Computed values

| compound | space group | method | remark | result | expt. |
|---|---|---|---|---|---|
| Fd-3m La2Zr2O7(110) on P21/c As2Se3(010) | - | r²SCAN+rVV10 | - | work of separation (WoS) 0.324 J/m^2; shortest interatomic distance across the interface 2.64 Å; interface dipole potential -0.152 eV | - |
| junction between HgZnTe (Hg fraction 0.6875) and Zn0.125Cd0.875Se0.375Te0.625, (110) orientation, at the in-plane lattice constant of CdTe | - | HSE06+SOC | - | conduction band offset E_c(Zn0.125Cd0.875Se0.375Te0.625) − E_c(Hg0.6875Zn0.3125Te) 0.346 eV; valence band offset E_v(Hg0.6875Zn0.3125Te) − E_v(Zn0.125Cd0.875Se0.375Te0.625) 0.444 eV; computed energy gap of Hg0.6875Zn0.3125Te 0.124 eV; computed energy gap of Zn0.125Cd0.875Se0.375Te0.625 0.914 eV | - |
| tetragonal SnF4(001)/hexagonal InGaO3(11-20) | - | r²SCAN+rVV10 | - | work of separation (WoS) 0.368 J/m^2; shortest interatomic distance across the interface 2.25 Å; interface dipole potential 0.860 eV | - |
| monoclinic NbAs2(20-1)/cubic MgO(100) | - | r²SCAN+rVV10 | this method failed a lab check: work of separation | work of separation (WoS) 0.455 J/m^2 | - |
| Fe(110) bonded to YVO4(100) (zircon type) | - | r²SCAN+rVV10 | - | equilibrium interfacial distance d_0 1.36 Å | - |
| cubic SrO(100)/tetragonal CuBS2(101) | - | r²SCAN+rVV10 | - | work of separation (WoS) 0.943 J/m^2; shortest interatomic distance across the interface 1.91 Å; interface dipole potential -1.99 eV | - |
| F-43m ZnSe(100) on I-42d SiO2(110) | - | r²SCAN+rVV10 | - | shortest interatomic distance across the interface 1.84 Å | - |
| cubic NbC(100)/cubic NbN(100) | - | r²SCAN+rVV10 | - | work of separation (WoS) 3.22 J/m^2; shortest interatomic distance across the interface 2.24 Å; ΔΦ (NbC relative to NbN) 0.430 eV | - |
| cubic Ir(100)/cubic TaIr3(100), coincidence cell 3 | - | r²SCAN+rVV10 | - | work of separation (WoS) 8.08 J/m^2; shortest interatomic distance across the interface 2.73 Å; ΔΦ (Ir relative to TaIr3) 0.600 eV | - |
| PrCdGa | P-62m | r2SCAN | 4f moments left out | total magnetic moment per atom 0.00 μB/atom | - |
| cubic CuCl(110)/cubic Gd2O3(110) | - | r²SCAN+rVV10 | - | work of separation (WoS) 1.16 J/m^2; shortest interatomic distance across the interface 1.84 Å; interface dipole potential 2.81 eV | - |
| monoclinic ScTaO4(010) covered by cubic Au(111) | - | r²SCAN+rVV10 with HSE06 band edges | this method failed a lab check: a barrier's change between two metals on one substrate | n-type barrier height 2.32 eV; p-type barrier height 3.47 eV | - |
| ScZr2Ti2Os5 | P4/mmm | r2SCAN | - | ρ_calc 13.10 g/cm3; ΔE vs. competing phases 38 meV/atom; cohesive energy E_c 7.14 eV/atom; DOS at the Fermi level 0.23 per eV per atom | - |
| Fd-3m Si(110) on Ia-3 Dy2O3(110) | - | r²SCAN+rVV10 with HSE06 band edges | 4f levels left out | valence band offset E_v(Si) − E_v(Dy2O3) 3.28 eV; conduction band offset E_c(Si) − E_c(Dy2O3) -1.10 eV | - |
| δ-WN | - | r2SCAN | - | bulk modulus K 402 GPa | bulk modulus = 342 GPa (powder, hydrostatic volume compression) |
| tetragonal ZnCN2(110)/hexagonal CdS(11-20) heterointerface | - | r²SCAN+rVV10 with HSE06 band edges | - | valence band offset E_v(ZnCN2) − E_v(CdS) -0.787 eV; conduction band offset E_c(ZnCN2) − E_c(CdS) 1.94 eV | - |
| cubic Al(100)/orthorhombic CaTiO3(010) | - | r²SCAN+rVV10 | this method failed a lab check: work of separation | work of separation (WoS) 1.51 J/m^2 | - |
| WTe2 on HfSe2 | - | r²SCAN+rVV10 | unreliable, as it has next to no gap | E_bind 15.8 meV/Å²; interlayer distance d 3.66 Å; interface dipole energy -0.147 eV | - |
| junction between PbTi0.25Ge0.75O3 and NaSbO3, (001) orientation, at the in-plane lattice constant of Ca0.5Pb0.5Zr0.5Ge0.5O3 | - | a dielectric-dependent hybrid+SOC | - | valence band offset E_v(PbTi0.25Ge0.75O3) − E_v(NaSbO3) 1.74 eV; computed energy gap of PbTi0.25Ge0.75O3 2.55 eV; computed energy gap of NaSbO3 3.12 eV | - |
| NbW9(001) | P4/mmm | r2SCAN | - | γ_surf 3.79 J/m^2 | - |
| Fm-3m Rh2P(100) on Fm-3m BaO(100) | - | r²SCAN+rVV10 | this method failed a lab check: work of separation | work of separation (WoS) 1.89 J/m^2 | - |
| tetragonal LaCuOS(102)/tetragonal CuGaSe2(110) | - | r²SCAN+rVV10 | - | work of separation (WoS) 0.831 J/m^2; shortest interatomic distance across the interface 1.89 Å; interface dipole potential -1.02 eV | - |
| WSSe on ZrSeS | - | r²SCAN+rVV10 | - | E_bind 15.7 meV/Å²; interlayer distance d 3.46 Å; interface dipole energy -0.0914 eV | - |
| Fe(110) on SrMoO4(112) (scheelite structure) | - | r²SCAN+rVV10 with HSE06 band edges | - | n-type barrier height 0.711 eV | - |
| NiAs-type ZrTe | P63/mmc | r2SCAN | - | total magnetic moment per atom 0.00 μB/atom | - |
| Tc4N(100) | C2/m | r2SCAN | - | vacuum work function 4.62 eV | - |
| Fm-3m NaBr(100) on Pm-3m BaSnO3(100) | - | r²SCAN+rVV10 with HSE06 band edges | - | valence band offset E_v(NaBr) − E_v(BaSnO3) 0.715 eV; conduction band offset E_c(NaBr) − E_c(BaSnO3) 3.47 eV | - |
| Fm-3m NaI(110) on Fm-3m Mg2Si(110) | - | r²SCAN+rVV10 with HSE06 band edges | - | valence band offset E_v(NaI) − E_v(Mg2Si) -3.27 eV; conduction band offset E_c(NaI) − E_c(Mg2Si) 0.664 eV | - |
| Mg3Ca on amorphous Al2O3 | - | r2SCAN | a learned potential made the glass; this method failed a lab check: effective work function on HfO₂ | effective work function 3.33 eV | - |
| Ti6Ga3C2 | P63/mcm | r2SCAN | - | V/N 14.7 Å3/atom | - |
| AgTaO3/K0.5Na0.5SbO3 on SrZr0.25Ti0.75O3(001) | - | a dielectric-dependent hybrid+SOC | this method failed a lab check: barrier for electrons | conduction band offset E_c(K0.5Na0.5SbO3) − E_c(AgTaO3) -2.05 eV | - |
| Ta(110) bonded to ZrO2(100) (polar orthorhombic hafnia structure) | - | r²SCAN+rVV10 with HSE06 band edges | - | n-type barrier height 1.28 eV | - |